Sc3GaN4 in Pm-3m
functional: r²SCAN+rVV10
shear modulus: 160 GPa
Young's modulus: 384 GPa

ZrSnSe3 in Pnma, (100) surface
functional: r²SCAN+rVV10
surface energy: 0.30 J/m²

lead carbodiimide in Pnma
functional: r²SCAN+rVV10
volume: 15.5 Å³ per atom
experimental value: PbCN2 (Pna21): volume 15.75 Å³/atom (diffraction)

chalcopyrite zinc tin diarsenide, (110) face
functional: RPBE
remark: relaxed again to a volume 9% larger than its try's
adsorption energy of H by RPBE: -0.03 eV

Li2CuGe2 in R-3m, (10-11) face
functional: r2SCAN
work function: 2.92 eV

Zr4NbC5 in I4/mmm, (110) surface
functional: r2SCAN
surface energy: 1.57 J/m²

TiAsTe in Immm, (010) face
functional: r2SCAN
work function: 4.96 eV

MgHg3Se4 in P-43m, interstitial Mn
functional: the study of a defect (r²SCAN+rVV10, against HSE06's band edges)
interstitial's formation energy in mid-gap, from its element: -1.42 eV

beta′-arsenic(III) telluride
functional: r²SCAN+rVV10
volume: 28.6 Å³ per atom
experimental value: As2Te3 (C2/m): volume 28.45 Å³/atom (diffraction)

Al2HfO5 in Cmcm
functional: r2SCAN
density: 5.87 g/cm³
energy above competing phases: 96 meV/atom
cohesive energy: 6.87 eV/atom

Sc3Ga5O12 in Cm
functional: r2SCAN
magnetic moment: 0.00 μB per atom

CsNaSe in P4/nmm
functional: r2SCAN
formation energy: -1.32 eV per atom